We ran DFT-PBE on a sheet of Janus PtSSe (P3m1) (3 layers) (remark: doubtful) and found that its WF is 4.32 eV.

We ran DFT-PBEsol on the (0 1 0) facet of ordered Sc0.5Ga0.5N (Pmc2_1, no. 26) (11.8 Å thick) and found that its ionization potential (IP) is 3.87 eV.

We ran HSE03 on the (0 1 0) facet of Sc2TiSiO7 (Cm, no. 8) (8.7 Å thick) and found that its computed band gap is 5.43 eV.

When L10 NiPd is calculated with MEAM (force field) (remark: without LO-TO splitting), the highest Γ-point phonon frequency is 244 cm^-1.

We ran DFT-PBE on the (1 1 0) facet of SrCaPCl (P4/mmm, no. 123) (15.2 Å thick) (remark: doubtful: it includes the strain energy of another functional's geometry) and found that its γ_surf is 0.28 J/m2.

We ran DFT-PBEsol on Sr2Ni2SiGe (Pmm2) and found that its lattice parameter along the a axis is 4.014 Å, its b lattice parameter is 4.617 Å and its unit-cell edge length c is 6.897 Å.

We ran DFT-PBE on the Fe-Pd compound FePd (R-3m, no. 166) and found that its density of states within about 0.2 eV of the Fermi energy is 0.922 states/eV per atom, its mean carrier speed at the Fermi energy is 3.719 10⁵ m/s, its spin polarisation of the electronic states near the Fermi level is -68.79 %, its GH is 63.92 GPa, its Hill-averaged Young's modulus is 169.8 GPa and its c11 is 255.6 GPa.

We ran DFT-PBEsol on the (0 1 0) facet of Ag2S (silver sulfide) (Cmcm, no. 63) (13.9 Å thick) and found that its γ_surf is 0.24 J/m2.

When Mg2CdZnO4 (magnesium cadmium zinc oxide) (P3m1, no. 156) is calculated with DFT-PBE, the computed lowest direct bandgap is 0.980 eV.

When P substituting for Se (6-fold site) in GeSb2Se2Te2 (R3m) (1 in 8) is calculated with rVV10, the computed gap between the highest occupied and lowest unoccupied levels is 0.000 eV.

When a neutral C_i center in ζ-Fe2N-type W2C (24-site supercell) is calculated with DFT (r2SCAN), the density of states within about 0.4 eV of the Fermi energy is 0.471 states/eV per atom.

We ran DFT (LDA) on a slab cut parallel to the (001) plane of TiGe2 (titanium germanide) (~11 Å thick, outermost Ti replaced by Mo) and found that its density of states within about 0.2 eV of the Fermi energy is 0.720 states/eV per atom.

Measurements on Pd (Fm-3m) find a work function of 5 eV (polycrystal, preferred literature value). We ran PW91 on the (10-10) surface of hcp Pd (P63/mmc) (18.8 Å film) and found that its WF is 5.24 eV.

When a neutral V_N center (next to 1 Ge) in MgGeN2 (P3m1, no. 156) (36-site supercell) is calculated with PBE0 (remark: doubtful), the net magnetic moment of the simulation cell (spin only) is 0.500 μB and the maximum atom-resolved spin moment is 0.023 μB.

When ordered In0.75Ga0.25Sb (P-43m, no. 215) is calculated with PET-OMat-S (machine-learned potential), the bulk modulus K is 37 GPa.

When a neutral Y vacancy (site 1 of 2) in Y2TaNbO8 (P2) (24-atom cell) is calculated with DFT-PBEsol, the net magnetic moment of the simulation cell (spin only) is 3 μB and the maximum atom-resolved spin moment is 0.466 μB.

When MgAl (Pmma) is calculated with DFT-PBEsol, the mass per unit volume is 2.255 g cm⁻³, the average nearest-neighbor distance is 2.933 Å, the average bond length from Mg to its 12 closest atoms is 2.995 Å and the average bond length from Al to its 12 closest atoms is 2.984 Å.

We ran DFT-PBE on an Al_Zn center in ZnHfF6 (zinc hafnium fluoride) (Fm-3m, no. 225) (1/4 substitution) (remark: doubtful) and found that its net magnetic moment of the simulation cell (spin only) is 0.481 μB and its maximum atom-resolved spin moment is 0.142 μB.

We ran DFT-PBE on the (010) surface of Ba2BiTaO6 (C2/m) (9.1 Å film) and found that its electron affinity (EA) is 3.48 eV.

We ran DFT (r2SCAN) on the (100) surface of LaRu2Si2 (I4/mmm) (4.2 Å film) and found that its WF is 4.12 eV.

We ran HSEsol on LaY3Sc4O12 (lanthanum yttrium scandium oxide) (Pm, no. 6) and found that its computed band gap is 6.13 eV.

When Ga4P2AsSb (R3m, no. 160) is calculated with DFT-PBEsol, the lattice parameter along the a axis is 4.007 Å and the unit-cell edge length c is 39.28 Å.

In the lab, Ti (P63/mmc) shows a work function of 4.14 eV (contact potential). We ran DFT-PBE on the (0 0 1) facet of fcc Ti (6.2 Å thick) and found that its WF is 3.95 eV.

Experiment gives PdAs2 (Pa-3) a volume of 17.87 Å³/atom (diffraction). We ran DFT (r2SCAN) on pyrite-type PdAs2 and found that its V/N is 18.3 A^3/atom.